At the SCAN+rVV10 level, SrMgZnSi$_2$ (P4/nmm) shows a density of states N(E) averaged over approximately E$_F$ ± 0.4 eV of 0.192 states/eV per atom.
Experimentally, NiSb2O6 (tetragonal trirutile, P42/mnm) has a band gap of 3.2 eV (powder, nanostructure, UV-vis absorption). At the PBEsol+DMFT level, rosiaite-type NiSb2O6 (P-31m) shows a calculated electronic band gap of 2.7 eV.
At the DFT-LDA level, HgInPTe (R3m) shows a calculated electronic band gap of 0.0 eV.
According to r2SCAN+D3(BJ), HfPtTe$_4$ (P2/m) (using the TiPtTe$_4$ cell parameters) has a density of states N(E) averaged over approximately E$_F$ ± 0.2 eV of 0.329 states/eV per atom.
At the PET-OMat-S (machine-learned potential) level, ordered SnAs$_{0.75}$P$_{0.25}$ (Pm-3m) shows a mean atomic volume of 24 A^3/atom.
At the r²SCAN level, ZrW$_2$TiC$_4$ (C2/m) shows a lattice parameter a of 10.42 Å, a unit cell dimension b of 3.111 Å, a unit cell dimension c of 5.469 Å, a density of 10.54 g cm⁻³, a mean distance to the closest neighbouring atom of 2.157 Å and a conventional-cell β of 99.68 °.
According to B1WC, FePSe (P2$_1$/c) has a calculated electronic band gap of 1.2 eV.
According to r2SCAN+D3(BJ), VPt3Se6Te2 (P3m1) has a spin polarization near the Fermi level of 52.82 % and a maximum local spin moment of 1.874 Bohr magnetons.
At the SOGGA level, FeNiSe (P-3m1) (using the FeNiTe cell parameters) shows a density of states N(E) averaged over approximately E$_F$ ± 0.2 eV of 0.752 states/eV per atom, a spin polarization near the Fermi level of -7.35 %, a maximum local spin moment of 2.591 Bohr magnetons and an orbital moment of the most magnetic element of 0.053 Bohr magnetons.
At the GGA-PBEsol level, KCoAu$_3$C$_6$N$_6$ (P312) (remark: doubtful: the run may have ended in a false, metastable or unconverged electronic or spin state) shows a density of states N(E) averaged over approximately E$_F$ ± 0.4 eV of 0.167 states/eV per atom, a spin polarization near the Fermi level of 98.47 % and a maximum local spin moment of 0.839 Bohr magnetons.
At the GGA-PBEsol level, Mg$_2$Hg$_2$SSe$_3$ (P3m1) (using the Mg$_2$Cd$_2$SSe$_3$ cell parameters) (remark: doubtful: the gap is so narrow that the bands may be crossed or inverted) shows a calculated electronic band gap of 0.1 eV.
According to HSE, Nb$_3$MoAl$_4$ (Amm2) has a density of states N(E) averaged over approximately E$_F$ ± 0.4 eV of 0.540 states/eV per atom.
According to r²SCAN, PbTe (P6$_3$/mmc) (uniaxially strained by -1% along [0001]) has a median of the energy distribution of optical transitions of 2.668 eV, an E$_{strained}$ − E$_{unstrained}$ of 0.535 meV atom⁻¹ and a uniaxial stress (tension positive) of -0.490 GPa.
According to evGW@r2SCAN, CdHgZn2S4 (Pm) (on the lattice of CdHgZn2Se4) has a calculated electronic band gap of 1.8 eV.
According to r²SCAN, FrKGaAgCl$_6$ (F-43m) has a calculated smallest direct gap of 1.446 eV.
At the r²SCAN level, SrRhIrGe2 (I-4m2) (+1.5% biaxial strain in the (110) plane) shows a lattice parameter a of 4.216 Å, a unit cell dimension c of 11.01 Å, a density of 8.967 g cm⁻³, a mean distance to the closest neighbouring atom of 2.629 Å, a shortest Sr–neighbor distance in the first coordination shell of 3.300 Å and a longest Sr–neighbour distance in the first coordination sphere of 3.466 Å.
According to r²SCAN, Hf$_3$Pd$_2$Al$_3$ (P-62m) (using the Hf$_3$Pd$_2$In$_3$ cell parameters) has a mean distance to the closest neighbouring atom of 2.855 Å and a mean distance d$_{avg}$ of the 12 nearest atoms from the Al site of 3.108 Å.
At the HSE level, HfCr2N (Cm) (remark: doubtful) shows a magnetization M of 0.6 μB per atom.
At the rev-vdW-DF2 level, Ga$_2$Al$_3$B$_3$P$_8$ (P-6m2) shows an E$_{form}$ of 0.2 eV per atom.
At the r²SCAN level, Y$_8$CoAg$_2$ (C2/m) (uniaxially strained by +1.5% along [001]) shows a mean atomic volume of 27 A^3/atom.
At the MGGAC level, SrPdSn2 (Pnma) (remark: doubtful) shows a density of states N(E) averaged over approximately E$_F$ ± 0.4 eV of 0.371 states/eV per atom.
According to DD-r2SCANH, Ba$_4$Ga$_6$O$_{12}$S (I-43m) has a calculated electronic band gap of 4.8 eV.
At the HSE level, SrSiF$_6$ (R-3) (using the SrGeF$_6$ cell parameters) (remark: doubtful) shows a calculated smallest direct gap of 9.199 eV and a directionally averaged hole effective mass (harmonic mean) of 7.426 mₑ.
At the GGA-PBEsol level, Ag$_4$SnTe$_4$ (I-42m) shows a density of states N(E) averaged over approximately E$_F$ ± 0.2 eV of 0.462 states/eV per atom.
According to r²SCAN, Zr$_7$Te (Fm-3m) has an E$_{form}$ of -0.2 eV per atom.
According to PET-MAD-S 1.6 (machine-learned potential), Mo$_2$TiSiC$_4$ (P3m1) has an incompressibility of 194 GPa.
According to HSE03, Hf$_2$N$_2$Se (P6$_3$/mmc) has a calculated smallest direct gap of 2.594 eV.
At the SevenNet-0 (machine-learned potential) level, CsScCdF$_6$ (P312) shows a lowest zone-centre optic mode frequency (negative when imaginary) of 57.11 cm^-1.
According to MACE-MPA-0 (machine-learned potential), MgMn2HfO6 (R3) (remark: without LO-TO splitting) has a highest-frequency Γ mode without LO–TO splitting of 595 cm^-1.
At the r²SCAN level, Mg2ZrTiPt4Bi4 (I-4) shows a density of 11.18 g cm⁻³, a mean distance to the closest neighbouring atom of 2.750 Å, a lattice parameter a of 6.440 Å, a unit cell dimension c of 12.92 Å and a mean distance d$_{avg}$ of the 8 nearest atoms from the Pt site of 2.795 Å.
At the GGA-PBEsol level, CoRuNi$_2$Cu$_8$ (I4/mmm) shows a magnetization M of 0.2 μB per atom.
At the WC level, BaAg$_2$MnS$_4$ (I222) (remark: doubtful: it includes the strain energy of another functional's geometry) shows an E$_{form}$ of -0.7 eV per atom.